HfTa2ZrSi4 (space group Pmm2) was studied in DFT (r2SCAN), where its N(E) within ~0.2 eV of EF equals 0.397 states/eV per atom.

Within DFT-PBE, an isolated sheet of NbTe2 is found to have a N(E) within ~0.2 eV of EF of 1.057 states/eV per atom.

HfVSi2 (space group R-3m) was studied in DFT-PBEsol, where its N(E) within ~0.2 eV of EF equals 0.820 states/eV per atom and its average band velocity magnitude at EF equals 2.715 10⁵ m/s.

PdHgPb4 (space group I422) was studied in DFT (r2SCAN), where its N(E) within ~0.2 eV of EF equals 0.394 states/eV per atom.

Within DFT (r2SCAN), Nb3MoO6 (space group R3) (-0.5% equibiaxial strain in (0001)) is found to have a N(E) within ~0.2 eV of EF of 0.641 states/eV per atom, an energy relative to the unstrained structure of 0.639 meV/atom and an average in-plane stress (σxx + σyy)/2 (tensile > 0) of -1.715 GPa.

C54-TiSi2 was studied in DFT-PBEsol, where its N(E) within ~0.2 eV of EF equals 0.363 states/eV per atom, its orientationally averaged unscreened plasma frequency equals 5.137 eV and its ρ × λ (directional average) equals 12.26 10⁻¹⁶ Ω m². In the lab, TiSi2 (Fddd) shows a plasma energy of 4.2 eV (Drude fit to optical constants).

WC (space group R3m) (-2.4% equibiaxial strain in (0001)) was studied in DFT (LDA), where its N(E) within ~0.2 eV of EF equals 0.372 states/eV per atom, its average band velocity magnitude at EF equals 4.691 10⁵ m/s, its energy relative to the unstrained structure equals 27.09 meV/atom and its average in-plane stress (σxx + σyy)/2 (tensile > 0) equals -19.26 GPa.

Within r²SCAN+rVV10, Sn2SSe3 (space group P3m1) (using the W2SSe3 cell parameters) is found to have a N(E) within ~0.2 eV of EF of 0.503 states/eV per atom.